## Ta$_2$O$_5$ (space group C2/m)
r2SCAN, of the electrons alone, at long wavelengths results
real part of the refractive index: 2.167
double refraction: 0.278
observed: Ta2O5 (phase not stated): refractive index 2.28 (at 400 nm)

## Sr$_2$Mg$_2$Rh (space group P4/nmm)
r2SCAN meta-GGA results
spectrally averaged (700–1350 nm) volume-normalised absorption of a small nanosphere in water: 7.7 μm² per μm³
spectrally averaged (400–700 nm) volume-normalised absorption of a small nanosphere in water: 48.5 μm² per μm³

## LiTc$_2$Rh$_3$ (space group P-6m2)
r2SCAN meta-GGA results
density ρ: 10.28 g/cm³
energy relative to the most stable decomposition products: 82 meV atom⁻¹
cohesive energy (E$_{coh}$): 5.18 eV atom⁻¹
density of states at the Fermi energy: 1.03 per eV per atom

## SbAs (space group P213)
r2SCAN meta-GGA results
V/N: 29.4 Å³/atom
observed: SbAs (R-3m): volume 25.35 Å³/atom (diffraction)

## NaAl(PO$_4$)F (space group C2/c)
r2SCAN meta-GGA results
ΔE$_f$: -2.94 eV atom⁻¹

## MgPd$_5$Si (space group P4/mmm)
phonons alone in r2SCAN, at 300 K results
mean free path of conduction electrons at 300 K with the r2SCAN meta-GGA: 19.5 nm

## KHCl$_2$ (space group I4/mcm)
HSE06 hybrid DFT results
calculated lowest direct bandgap: 7.01 eV

## TlBi (space group Pm-3m)
r2SCAN meta-GGA results
net magnetic moment μ: 0.00 Bohr magnetons per atom

## CuZnGe (space group F-43m)
GGA-PBEsol results
density ρ: 7.26 g/cm³
density of states at the Fermi energy: 0.30 per eV per atom

## NaY$_2$AgSe$_4$ (space group P2/m)
HSE06 hybrid DFT results
calculated E$_g$: 2.45 eV

## KVMoO$_6$ (space group Pnma)
HSE06 hybrid DFT results
calculated E$_g$: 4.44 eV

## Li$_2$MgPd (space group Fm-3m)
r2SCAN meta-GGA results
ΔE$_f$: -0.29 eV atom⁻¹